cubic BaS [#225], constrained to the PbS lattice; DFT (LDA) (remark: without LO-TO splitting); highest-frequency Γ mode without LO–TO splitting: 219 cm-1; vs measured: unstrained BaS (NaCl type, Fm-3m): zone-centre TO phonon = 158 cm⁻¹
rhombohedral ZnSiN2 [#166]; SevenNet-l3i5 (machine-learned potential) (remark: without LO-TO splitting); highest-frequency Γ mode without LO–TO splitting: 775 cm-1
hexagonal Be [#194], external pressure of 3 GPa; PET-OMAD-S (machine-learned potential) (remark: without LO-TO splitting); highest-frequency Γ mode without LO–TO splitting: 728 cm-1
CaC2-type LaC2; DFT (PBEsol) (remark: without LO-TO splitting); highest-frequency Γ mode without LO–TO splitting: 1650 cm-1
BaPt2 [Fd-3m]; DFT (PBEsol) (remark: without LO-TO splitting); highest-frequency Γ mode without LO–TO splitting: 176 cm-1
cubic WMgBa2S6 [#225]; DFT (PBEsol) (remark: without LO-TO splitting); highest-frequency Γ mode without LO–TO splitting: 451 cm-1
hexagonal Nb2RuZrN4 [#187]; PET-OMAD-S (machine-learned potential) (remark: without LO-TO splitting); highest-frequency Γ mode without LO–TO splitting: 641 cm-1
trigonal TiHf2N3 [#164]; PET-OMAD-S (machine-learned potential) (remark: without LO-TO splitting); highest-frequency Γ mode without LO–TO splitting: 559 cm-1
cubic Cs2TeI6 [#225], +1.6% isotropic strain within the (001) plane; DFT (PBEsol) (remark: without LO-TO splitting); highest-frequency Γ mode without LO–TO splitting: 162 cm-1
rock-salt CsF [Fm-3m], at 2 GPa; DFT (PBEsol) (remark: without LO-TO splitting); highest-frequency Γ mode without LO–TO splitting: 143 cm-1; vs measured: CsF (Fm-3m): highest zone-centre phonon = 127 cm⁻¹ (film, far-infrared transmission)
trigonal AlCuPt2 [#156]; PET-OMat-S (machine-learned potential) (remark: without LO-TO splitting); highest-frequency Γ mode without LO–TO splitting: 361 cm-1
trigonal AlIn2As3 [#164]; PET-OMAD-S (machine-learned potential) (remark: without LO-TO splitting); highest-frequency Γ mode without LO–TO splitting: 207 cm-1
B2 TlMg [#221]; DFT (PBEsol) (remark: without LO-TO splitting); highest-frequency Γ mode without LO–TO splitting: 151 cm-1
SiGe [P3m1]; DFT (PBEsol) (remark: without LO-TO splitting); highest-frequency Γ mode without LO–TO splitting: 467 cm-1; vs measured: Si0.5Ge0.5 (diamond-type random alloy, Fd-3m): highest zone-centre phonon = 490 cm⁻¹ (film, 300 K, Raman scattering)
hexagonal MoTa2N3 [#174]; DFT (r2SCAN) (remark: without LO-TO splitting); highest-frequency Γ mode without LO–TO splitting: 673 cm-1
tetragonal In4P3Bi [#121]; DFT (PBEsol) (remark: without LO-TO splitting); highest-frequency Γ mode without LO–TO splitting: 312 cm-1